DFT results

In the lab, unstrained ZrGeTe4 (Cmc21) shows a volume of 29.04 Å³/atom (150 K, diffraction). We ran PET-MAD-S 1.6+D3(BJ) (machine-learned potential) on ZrGeTe4 (space group Cmc21) (-2.4% uniaxial strain along [001]) and found that its mean atomic volume is 29.3 Å3/atom.

We ran PBE+U on In₂CrMnO₆ (space group P2₁/c, No. 14) and found that its unit-cell edge length a is 5.163 angstrom, its b is 5.372 angstrom, its cell length c is 9.568 angstrom and its angle β between the conventional lattice vectors a and c is 121.0 deg.